We ran r²SCAN, against HSE06's band edges on Vac_{O} in trigonal Li2ScO2F (P-3m1) and found that its thermal ionisation energy of the V_O donor to the conduction band is 1.59 eV, its acceptor CTL w.r.t. VBM is 5.50 eV and its min(ET − EV, EC − ET) for the deepest defect level is 2.81 eV.
When H_{i} in rhombohedral Ca3SiO (R-3m) is calculated with the study of a defect (r²SCAN, against HSE06's band edges), the defect formation energy for a midgap Fermi level, minimized over the allowed atomic chemical potentials is 0.99 eV.
We ran r²SCAN+rVV10 on monoclinic lanthanum niobate (P2_1/c) and found that its computed energy gap is 3.86 eV. Experimentally, LaNbO4 (C2/c) has an optical gap of 4.35 eV (from a fit that allows for excitons, at an unstated temperature, by diffuse reflectance, on a powder).
When monoclinic Ba4GeO3 (P2_1/m) is calculated with r2SCAN meta-GGA, the bulk elastic modulus is 56 GPa.
When rhombohedral antimony selenobromide (R3m) is calculated with r²SCAN+rVV10, the E_f is -0.45 eV/atom.
We ran HSE06 hybrid DFT on tetragonal LiMgBN2 (I-4m2) and found that its computed energy gap is 3.83 eV.
We ran r²SCAN+rVV10 on ScSbO4 (P2/c) and found that its density is 5.52 g/cm³, its energy relative to competing phases is -85 meV atom⁻¹ and its cohesion energy is 5.69 eV/atom.
When cubic La3SiN (Pm-3m) is calculated with r2SCAN meta-GGA, the density is 6.04 g/cm³, the energy relative to competing phases is 46 meV atom⁻¹, the cohesion energy is 5.19 eV/atom and the total density of states (TDOS) at EF is 0.60 per eV per atom.
When tetragonal lead monoxide is calculated with HSE06 hybrid DFT, the computed energy gap is 1.90 eV. Experiment gives PbO (P4/nmm) a band gap of 1.9 eV (tetragonal alpha-PbO, optical measurement).
When the (110) surface of C15 HfW2 (Fd-3m) is calculated with DFT (PBEsol), the surface formation energy is 3.36 J/m².
We ran r²SCAN+rVV10 on the (01-15) surface of LaCu3 (R-3m) and found that its surface formation energy is 1.37 J/m².
We ran r2SCAN meta-GGA on cubic MgZn3O4 (P-43m) and found that its cell volume per atom is 11.8 Å^3/atom.
We ran r²SCAN+U on orthorhombic LiCuO2 (Cmcm) and found that its cell volume per atom is 9.4 Å^3/atom.
We ran r2SCAN meta-GGA on Ti2W3N5 (Cm) and found that its modulus of rigidity is 245 GPa and its Young modulus is 600 GPa.
We ran HSE06 hybrid DFT on monoclinic BiAs3O6 (P2_1) and found that its computed smallest direct gap is 3.74 eV, its computed electronic band gap Eg with SOC included is 3.46 eV, its density is 4.86 g/cm³ and its energy relative to competing phases is 40 meV atom⁻¹.
We ran r²SCAN+rVV10 on the orthorhombic W3SeS5 (110) surface (Cmc2_1) and found that its surface formation energy is 1.76 J/m².
When the orthorhombic Mg2Nb5Ir5Zn3Sb2 (010) surface (Imm2) is calculated with r2SCAN meta-GGA (remark: may be polar), the surface formation energy is 1.69 J/m².
We ran r2SCAN meta-GGA on orthorhombic Ac2HfS5 (Pnma) and found that its modulus of rigidity is 42 GPa and its Young modulus is 107 GPa.
We ran r2SCAN meta-GGA on the orthorhombic ScNi4Si (010) surface (Cccm) (spin-restricted) and found that its surface formation energy is 2.02 J/m².
We ran G0W0 with spin-orbit coupling on Bi2In4S9 (P21/m) and found that its computed energy gap is 2.29 eV.
When FePd12Pt3 (Im-3m) is calculated with r2SCAN meta-GGA, the cell volume per atom is 14.9 Å^3/atom.
We ran r2SCAN meta-GGA on cubic CoCuBeSi (F-43m) and found that its bulk elastic modulus is 190 GPa.
We ran HSE06 hybrid DFT on rhombohedral LaAgTeS (R-3m) and found that its computed energy gap is 2.42 eV.
When ZrP2Se6 (R3) is calculated with optB86b-vdW, the density is 4.28 g/cm³ and the energy relative to competing phases is 42 meV atom⁻¹.
We ran r²SCANh on triclinic La8PdTa6MoO32 (P1) and found that its cell volume per atom is 13.5 Å^3/atom.
When hexagonal manganese monogermanide (P6_3/mmc) is calculated with r2SCAN meta-GGA, the cell volume per atom is 16.3 Å^3/atom.
When the orthorhombic Ce2TaC2 (013) surface (Immm) is calculated with r2SCAN meta-GGA, the work function Φ is 3.31 eV.
When rhombohedral NaLiTiCl6 (R-3) is calculated with r²SCAN+rVV10, the computed energy gap is 2.69 eV.
When trigonal potassium tellurite (P-3) is calculated with r²SCAN+rVV10, the density is 3.60 g/cm³, the energy relative to competing phases is 7 meV atom⁻¹ and the cohesion energy is 3.82 eV/atom.
We ran r2SCAN meta-GGA on orthorhombic ThHfZrN4 (Cmc2_1) and found that its cell volume per atom is 13.4 Å^3/atom.
When orthorhombic Cs2Ag2SiTe4 (Ibam) is calculated with r²SCAN+rVV10, the E_f is -0.61 eV/atom.
We ran r2SCAN meta-GGA on triclinic Zn23Be2S24 (P1) and found that its ε∞ (r2SCAN) is 5.60.